## wurtzite ZnSe [P63mc], +1% uniaxial strain along [1-100]
PET-MAD-S 1.6 (machine-learned potential) results
volume: 23 Å3/atom
experiment: unstrained ZnSe (P63mc): volume = 22.39 Å³/atom (diffraction)